DFT results

HP-Bi2O3 [P31c], +0.8% biaxial strain in the (0001) plane by PBEsol -> volume 15.6 Å³/atom; vs lab value: unstrained Bi2O3 (P-421c): volume = 16.88 Å³/atom (diffraction)
Hf8Rh2AgAu [I4/mmm], -3% biaxial strain in the (110) plane by PBEsol -> volume 18.5 Å³/atom